{"formula": "HfZrNbS6", "sg": "P312", "xc": "r2SCAN+D3(BJ)", "D(E) averaged from about 0.2 eV below to about 0.2 eV above EF [states/eV per atom]": 0.480}
{"formula": "rhombohedral NiCoMo₂Si₂", "sg": "No. 160", "case": "(112̄0) facet, 3.9 Å thin film", "xc": "DFT-LDA", "remark": "doubtful: it includes the strain energy of another functional's geometry", "surface energy [J/m^2]": 2.4}
{"formula": "ScInN2", "sg": "C2/c", "case": "Cd substituting for In, 1 in 8", "xc": "r²SCAN", "unit-cell parameter a [angstrom]": 11.23, "unit cell dimension b [angstrom]": 6.470, "lattice parameter c [angstrom]": 5.619, "mean dopant-site bond length (CN = 6) [angstrom]": 2.367, "change in average atomic volume [%]": 0.289}
{"formula": "tetragonal PtNi", "sg": "No. 141", "xc": "DFT-LDA", "net spin moment [μB/atom]": 0.4, "observed": "Ni0.5Pt0.5 (alloy, Fm-3m): saturation moment per atom = 0.22 μB (average moment per atom)"}
{"formula": "Sr2Pt4Si3", "sg": "I-4m2", "case": "(100) surface, 8.3 Å film", "xc": "HSEsol", "remark": "doubtful: it includes the strain energy of another functional's geometry", "surface energy [J/m^2]": 1.2}
{"formula": "trigonal V₂W₂S₅Te₃", "sg": "No. 156", "case": "substitutional Mo on the W site (next to 6 Te), 1 in every 6 substituted", "xc": "rVV10", "D(E) averaged from about 0.4 eV below to about 0.4 eV above EF [states/eV per atom]": 0.381, "spin polarization ratio near the Fermi energy [%]": -22.47, "net spin magnetization integrated over the cell [μ_B]": 4.758, "largest atomic spin magnetic moment [μ_B]": 0.808}
{"formula": "tetragonal hafnium titanate", "sg": "No. 113", "case": "substitutional N on the O site (next to 2 Hf and 1 Ti), 1 in every 16 substituted", "xc": "GGA-PBEsol", "net spin magnetization integrated over the cell [μ_B]": 1, "largest atomic spin magnetic moment [μ_B]": 0.482}
{"formula": "K2NiF4-type dicalcium silicate", "case": "(1 0 0) facet, 7.1 Å thin film", "xc": "HSE", "surface energy [J/m^2]": 1.2}
{"formula": "Eu2Zn4SiGe3", "sg": "Amm2", "xc": "r²SCAN", "remark": "doubtful: it includes the strain energy of another functional's geometry", "ΔH_mix relative to EuZn₂Si₂ (I4/mmm) and EuZn₂Ge₂ (I4/mmm) [meV per atom]": 0.358}
{"formula": "rhombohedral LiK₅Sb₂", "sg": "No. 166", "case": "(101̄0) facet, 5.1 Å thin film", "xc": "HISS", "calculated band gap Eg [eV]": 0.6}
{"formula": "monoclinic SnGe₄", "sg": "No. 8", "case": "neutral vacant Ge site (site 6 of 8), 30-atom supercell, Ge-rich conditions", "xc": "DFT-LDA", "E_form [eV]": 1.9}
{"formula": "CdBaOS", "case": "film, in (112̄0) orientation,, slab thickness of about 8 Å, indexed in the ordered cell, Ba atoms nearest the surface replaced with Ca", "xc": "HSE", "calculated band gap Eg [eV]": 3.3}